Simulation summary

[DFT-PBEsol] NiAl (space group R-3m): atomic volume = 12 Å³ per atom [measured: NiAl (Pm-3m): volume = 11.96 Å³/atom (diffraction)]
[PET-OMat-S (machine-learned potential)] InAlAsBi (space group Pmm2): atomic volume = 31 Å³ per atom
[PET-OMat-S (machine-learned potential)] LaPd2Al3 (space group P6/mmm): atomic volume = 19 Å³ per atom [measured: volume = 18.51 Å³/atom (diffraction)]
[DFT-PBE] ordered In0.5Ga0.5N (space group P63mc), under 4 GPa: atomic volume = 13 Å³ per atom
[PET-OMat-S (machine-learned potential)] Zr2SnPtS8 (space group C2/c): atomic volume = 23 Å³ per atom
[DFT (r2SCAN)] ordered PbS0.25Se0.25Te0.5 (space group Pm): atomic volume = 34 Å³ per atom
[MACE-MPA-0 (machine-learned potential)] ordered Hf0.4Ti0.6O2 (space group C2/m): atomic volume = 10 Å³ per atom
[MACE-MPA-0 (machine-learned potential)] ordered Si0.25Ge0.75O2 (space group Immm): atomic volume = 9 Å³ per atom
[PBE+D3(BJ)] ordered MoS0.75SeTe0.25 (space group Cm), uniaxial [010] strain of -0.8%: atomic volume = 19 Å³ per atom
[DFT-PBE] GeSiN2O (space group Cc): atomic volume = 13 Å³ per atom
[rev-vdW-DF2] ZrReS2Se2 (space group P-6m2): atomic volume = 21 Å³ per atom
[DFT-PBEsol] Mg5S4Te (space group R3m): atomic volume = 24 Å³ per atom
[MACE-MPA-0+D3(BJ) (machine-learned potential)] ordered Al0.5Ga1.5O3 (space group R3): atomic volume = 9 Å³ per atom
[MACE-MPA-0 (machine-learned potential)] ordered HfGe0.5Si0.5O4 (space group I-4), uniaxial [100] strain of +1.5%: atomic volume = 10 Å³ per atom
[r²SCAN+D3(BJ)] TiOCl (space group Pmmn), under biaxial strain of -3% in the (001) plane: atomic volume = 16 Å³ per atom [measured: unstrained TiOCl (Pmmn): volume = 17.14 Å³/atom (diffraction)]
[PET-OMAD-S (machine-learned potential)] cubic Cs3Sb (space group Fm-3m), -2.4% uniaxial strain along [110]: atomic volume = 46 Å³ per atom
[PET-OMat-S (machine-learned potential)] ScV2N2Br (space group P-6m2), uniaxial [1-100] strain of +3%: atomic volume = 14 Å³ per atom
[PET-OMAD-S (machine-learned potential)] Al2PAs (space group Cm): atomic volume = 22 Å³ per atom
[DFT-PBEsol] Ta3Al2C3Si2 (space group R3m): atomic volume = 13 Å³ per atom
[rev-vdW-DF2] Ga2NP (space group P-6m2): atomic volume = 20 Å³ per atom
[PET-OMat-S (machine-learned potential)] ordered Ga0.5Al0.5Sb0.75As0.25 (space group Fmm2): atomic volume = 28 Å³ per atom
[DFT-PBE] ordered Ge0.25Sn0.75O2 (space group P-4m2): atomic volume = 13 Å³ per atom
[MEAM (force field)] 2H-AlN, uniaxial [11-20] strain of -2.25%: atomic volume = 10 Å³ per atom [measured: unstrained AlN (P63mc): volume = 10.43 Å³/atom (diffraction)]
[SevenNet-l3i5 (machine-learned potential)] Ti2TaNi2PdGe3 (space group Amm2), under biaxial strain of +1.5% in the (001) plane: atomic volume = 15 Å³ per atom